Co2IrNb [P4/mmm] | N12 | lowest ω_opt(Γ) (< 0 if imaginary) 140.5 cm^-1
PtRu2 [P-6m2] | r2SCAN | lowest ω_opt(Γ) (< 0 if imaginary) 63.24 cm^-1
Nb4Ta3 [I4/mmm], biaxially strained by -1.5% in the (110) plane | PBEsol | V/N 17 Å³ per atom
LuO8Si2Ta [I-4] | PET-OMAD-S (machine-learned potential) | bulk modulus 215 GPa
Sn3Ge5 [Cm], +3% biaxial strain in the (001) plane | r2SCAN (remark: without LO-TO splitting) | highest phonon wavenumber at q = 0 (without LO–TO splitting) 248 cm^-1
TiZrSn2As2 [P4mm] | PET-MAD-S 1.6 (machine-learned potential) | C44 13.41 GPa | isotropic Poisson ratio (VRH) 0.355
Ca2SSe [R-3m], +0.75% biaxial strain in the (0001) plane | OFR2 | V/N 24 Å³ per atom
ordered LiIn0.5Ga0.5Se2 [I-4], under uniaxial strain of +3% in the [001] direction, other dimensions fixed | PBEsol (remark: without LO-TO splitting) | highest phonon wavenumber at q = 0 (without LO–TO splitting) 340 cm^-1
NbPt2 [I4/mmm] | rMS-RPBEl | V/N 16 Å³ per atom [experimental value: NbPt2 (Immm): volume 15.60 Å³/atom (diffraction)]
NbRuIrCu [Pmmm] | r2SCAN | V/N 14 Å³ per atom
Ga3Si4Zn [Imm2] | PBEsol | mass density 4.886 g/cm^3 | avg. NN distance rNN 2.575 Å | unit cell dimension a 5.305 Å | lattice parameter b 8.452 Å | length of lattice vector c 5.865 Å | mean first-shell distance at the Si site 2.909 Å
Be4SeTe3 [P-4m2], at 6 GPa | LDA | V/N 19 Å³ per atom
HfZrCuZn [P4mm] | SCAN+rVV10 (remark: doubtful: it includes the strain energy of another functional's geometry) | formation energy from the elements -0.2 eV/atom
Cu3In2Zr2 [R-3m] | SevenNet-l3i5 (machine-learned potential) | C44 10.93 GPa | isotropic Poisson ratio (VRH) 0.425 | polycrystalline longitudinal elastic wave velocity vl 3.750 km/s | polycrystalline transverse sound velocity 1.355 km/s | Debye temperature derived from elastic moduli 171.3 K
As4MgWZn2 [I-42m] | MACE-MPA-0 (machine-learned potential) | formation energy from the elements 0.0 eV/atom
Bi2LaSb [C2/m] | HSE06 | V/N 30 Å³ per atom
FePd5 [P-62m] | PBEsol | V/N 14 Å³ per atom
Y4Au3Li [P4/mmm] | HSE06 | formation energy from the elements -0.7 eV/atom
LiNaRaSe4Sn [I-4], under uniaxial strain of +3.6% in the [001] direction, other dimensions fixed | PBEsol | lowest ω_opt(Γ) (< 0 if imaginary) 53.19 cm^-1 | direction-averaged optical dielectric constant 5.701 | directionally averaged long-wavelength refractive index 2.388 | double refraction (ne − no) -0.010
C4Ge2PbSn5 [P1] | r2SCAN | V/N 20 Å³ per atom
Zr2Si [I4/mcm] | PBEsol | V/N 19 Å³ per atom [experimental value: volume 19.39 Å³/atom (diffraction)]
CaN2Sn [I-42d] | r2SCAN+D3(BJ)-ATM | lowest ω_opt(Γ) (< 0 if imaginary) 156.5 cm^-1 | direction-averaged optical dielectric constant 5.773 | directionally averaged long-wavelength refractive index 2.403
CaLa2Zn [P4/mmm], biaxially strained by +1.6% in the (100) plane, cell otherwise fixed | HSE06 | density of states N(E) averaged over approximately EF ± 0.2 eV 0.683 states/eV per atom | average band velocity magnitude at EF 2.987 10⁵ m/s | elastic strain energy 3.629 meV/atom | average in-plane stress (σxx + σyy)/2 (tensile > 0) 0.955 GPa
SrZn5 [P6/mmm] | SevenNet-l3i5 (machine-learned potential) | V/N 19 Å³ per atom [experimental value: SrZn5 (Pnma): volume 19.59 Å³/atom (diffraction)]
Na3As-type trisodium phosphide | HSE06 | calculated minimum direct band gap 1.103 eV
GaLaY2 [Pmm2] | PBEsol | formation energy from the elements -0.2 eV/atom
KRb2Cu3P2 [R-3m] | PBEsol | V/N 24 Å³ per atom
Ca2SnO4 (dicalcium stannate) [Pbam], biaxially strained by +3% in the (001) plane | r2SCAN | lowest ω_opt(Γ) (< 0 if imaginary) 101.7 cm^-1
ordered Zr0.5Ti0.5Te2 [C2/m], pressure: 2 GPa | HSE06+D3(BJ) | V/N 25 Å³ per atom
CsIrSe2 [R3m] | WC | calculated bandgap 1.0 eV
Cs2TlCl3 [Immm], +0.75% biaxial strain in the (001) plane | PBEsol | V/N 38 Å³ per atom
ordered In0.75Al0.25P [Amm2] | PBEsol (remark: without LO-TO splitting) | highest phonon wavenumber at q = 0 (without LO–TO splitting) 393 cm^-1